First-principles data

Task: estimate the HSE06 result for the (100) face of tetragonal Y4N3 (I4/mmm) (4.9-Å-thick slab).
Answer: computed E_gap 0.00 eV

Q: What does HSE06 give for tetragonal Sr6Sb3O2 (I4/mmm)?
A: The computed E_gap is 0.00 eV.

Task: estimate the HSE06 result for the (110) face of tetragonal ReGaSi (P4/nmm) (11.2-Å-thick slab).
Answer: computed E_gap 0.00 eV

Q: What does HSE06 give for BeZn4Te5 (Cm)?
A: The computed E_gap is 2.51 eV.

Task: estimate the PBEsol result for trigonal Li2Mn2TiSe6 (P-31m).
Answer: computed E_gap 0.00 eV

Task: estimate the PBEsol result for tetragonal Sc5Co4Sn (P4/mmm).
Answer: computed E_gap 0.00 eV

Task: estimate the HSE06 result for the (11-20) face of trigonal La2Pt3PdSn2 (P3m1) (11.5-Å-thick slab).
Answer: computed E_gap 0.00 eV

Task: estimate the HSE06 result for orthorhombic Ag2CdBr4 (Fmm2).
Answer: computed E_gap 3.10 eV

Q: What does HSE06 give for the (10-10) face of D019 Ti3In (10.1-Å-thick slab)?
A: The computed E_gap is 0.00 eV.

Task: estimate the HSE06 result for the (10-10) face of trigonal PdNiIn3 (P-3m1) (7.7-Å-thick slab).
Answer: computed E_gap 0.00 eV

Task: estimate the MS0 result for Na6OTe2 (P-3m1).
Answer: computed E_gap 2.07 eV

Q: What does r2SCAN give for the (010) face of monoclinic La4CSe3 (P2/c) (8.4-Å-thick slab)?
A: The computed E_gap is 0.00 eV.

Q: What does revPBE0 give for tetragonal RbKNaReO4 (I-4)?
A: The computed E_gap is 3.71 eV.

Task: estimate the r²SCAN+rVV10 result for a sheet of PbAt2 (R-3m) (1 layer).
Answer: computed E_gap 2.39 eV

Task: estimate the HSE06 result for the (110) surface of Sc4PtIn3 (P4/mmm) (6.8 Å film).
Answer: computed E_gap 0.00 eV

Task: estimate the HSE06+D3(BJ) result for a 2D form of monoclinic TiSn4S8Se2 (C2/m) (2-layer).
Answer: computed E_gap 1.00 eV

Q: What does HSE06 give for the (110) face of L21 YCu2In (9.2-Å-thick slab)?
A: The computed E_gap is 0.00 eV.

Q: What does HISS+SOC give for a (001) thin film of ScZnIn2 (approximately 7 Å in thickness, {0001}-oriented in the parent hexagonal frame, gallium in place of the outermost indium)?
A: The computed E_gap is 0.00 eV.

Task: estimate the r2SCAN result for the (100) face of tetragonal Au2Zn2In (P4/mbm) (11.7-Å-thick slab).
Answer: computed E_gap 0.00 eV

Task: estimate the HSE06 result for a (001) thin film of Y4Ga2N (roughly 15 angstroms thick, using the ordered phase's crystallographic axes, outermost yttrium atoms replaced by indium).
Answer: computed E_gap 0.00 eV

Q: What does TASK give for the (10-10) face of hexagonal HfPo (P6_3/mmc) (9.6-Å-thick slab)?
A: The computed E_gap is 0.00 eV.

Task: estimate the HSE06 result for Mo3Ga2B2 (Immm).
Answer: computed E_gap 0.00 eV

Task: estimate the HSE06 result for rhombohedral SrSnO3 (R-3c).
Answer: computed E_gap 3.54 eV
As measured, SrSnO3 (Pnma) has a band gap of 3.9 eV (powder, 295 K, UV-Vis-NIR reflectance).

Task: estimate the HSEsol result for the (010) face of monoclinic HgZn2Te3 (Cc) (13.2-Å-thick slab).
Answer: computed E_gap 1.78 eV